galena (PbS), under 1.5 GPa
functional: PBEsol
remark: without LO-TO splitting
top zone-centre optical mode: 87 cm-1
measured: PbS (Fm-3m) at ambient pressure: highest zone-centre phonon 65 cm⁻¹ (at 300 K)

L12 Pt3In [Pm-3m]
functional: PBEsol
volumetric mass density: 18.26 g cm⁻³
average nearest-neighbor distance ⟨dNN⟩: 2.824 angstrom
a-axis lattice constant: 3.993 angstrom
mean distance between the platinum site and the 12 closest atoms: 2.824 angstrom
measured: density 18.33 g/cm³ (yixunite, given as specific gravity), a = 3.99 Å (Cu3Au type)

rutile OsO₂
functional: PET-OMAD-S (machine-learned potential)
bulk modulus B: 289 GPa

zinc-blende ZnS [F-43m], at 10 GPa
functional: PET-OMat-S (machine-learned potential)
average volume per atom: 18.1 A^3/atom
measured: ZnS (F-43m) at ambient pressure: volume 19.09 Å³/atom (diffraction)

rock-salt BaTe [Fm-3m], +1.5% uniaxial strain along [110]
functional: LDA
average volume per atom: 40.8 A^3/atom
measured: unstrained BaTe (Fm-3m): volume 42.62 Å³/atom (diffraction)

A15 Mo3Ge [Pm-3n]
functional: PBEsol
bulk modulus B: 258 GPa

Zr2N2S [P-3m1]
functional: PBEsol
a-axis lattice constant: 3.592 angstrom
unit cell dimension c: 6.367 angstrom
volumetric mass density: 5.661 g cm⁻³
average nearest-neighbor distance ⟨dNN⟩: 2.256 angstrom
minimum first-shell coordination distance d_min of S: 2.798 angstrom
maximum distance from S to its first-shell neighbors: 3.114 angstrom
measured: a = 3.605, c = 6.412 Å (diffraction)

orthorhombic CaGe [Cmcm]
functional: PBEsol
electron-phonon coupling constant λ: 0.296
mean free path le of conduction electrons at 300 K: 8.305 nm